DFT results

GdSH (P-6m2) was studied in r²SCAN, where its energy of formation equals -1.7 eV per atom.
Cd2Hg2SSe3 (R3m) was studied in Stillinger-Weber (force field), where its shear modulus (Hill average) equals 26.01 GPa, its Young's modulus (Hill average) equals 67.32 GPa, its elastic constant C11 equals 92.31 GPa, its elastic constant C12 equals 36.61 GPa, its elastic constant C13 equals 34.13 GPa and its elastic constant C33 equals 95.77 GPa.
Cd5Mg2Se7 (No. 160) was studied in AM05, where its hole mass (harmonic mean over directions) equals 0.314 m_e.
Ba2Sc2O5 (No. 123) (at 9 GPa) was studied in GGA-PBEsol (remark: doubtful: two programs disagree under PBEsol), where its theoretical smallest direct gap equals 1.512 eV.
Within GGA-PBEsol, Ca4Sn2S3O5 (No. 6) is found to have a theoretical band gap of 0.8 eV.
magnesium indium sulfide (No. 97) (at 4 GPa) was studied in LDA, where its volume equals 20 Å³ per atom. Experiment gives MgIn2S4 (Fd-3m) at ambient pressure a volume of 21.80 Å³/atom (diffraction).
Within HSE, RbScS2 (No. 194) (constrained to the CsScS2 lattice) is found to have a mean distance to the nearest neighbour of 2.833 Å and a mean distance from the Rb site to its 6 nearest neighbours of 3.393 Å.
Within BLYP, V4N3 (No. 139) (remark: doubtful: it includes the strain energy of another functional's geometry) is found to have an energy of formation of -1.1 eV per atom.
Within GGA-PBEsol, TaCoNiGa (No. 216) (constrained to the TaCoNiAl lattice) is found to have a bulk modulus of 218 GPa.
Pt2AgAuGa4 (No. 6) (-1% isotropic strain within the (010) plane) was studied in PET-OMat-S (machine-learned potential), where its volume equals 17 Å³ per atom.
OsTlBr6 (R-3m) was studied in LDA, where its theoretical band gap equals 0.3 eV.
Ag (Fm-3m) (+1.5% biaxial strain in the (111) plane, other dimensions held) was studied in r²SCAN, where its mean distance to the nearest neighbour equals 2.917 Å, its shortest distance from Ag to its first shell of neighbours equals 2.917 Å and its longest distance from Ag to its first shell of neighbours equals 2.946 Å.
MgIrAgIn (No. 111) was studied in r²SCAN, where its volume equals 17 Å³ per atom.
Pb5ZnSTe5 (P3m1) was studied in HSE, where its theoretical smallest direct gap equals 1.459 eV and its hole mass (harmonic mean over directions) equals 0.926 m_e.
Within r2SCAN0, ZnSiSbP (I212121) (on the lattice of ZnSiSbAs) is found to have a theoretical band gap of 1.9 eV.
C26H18N4Ni (No. 36) (at 1 GPa) was studied in revPBE0 (remark: doubtful: the k-mesh, or the interpolation on it, may be too coarse), where its theoretical smallest direct gap equals 2.700 eV.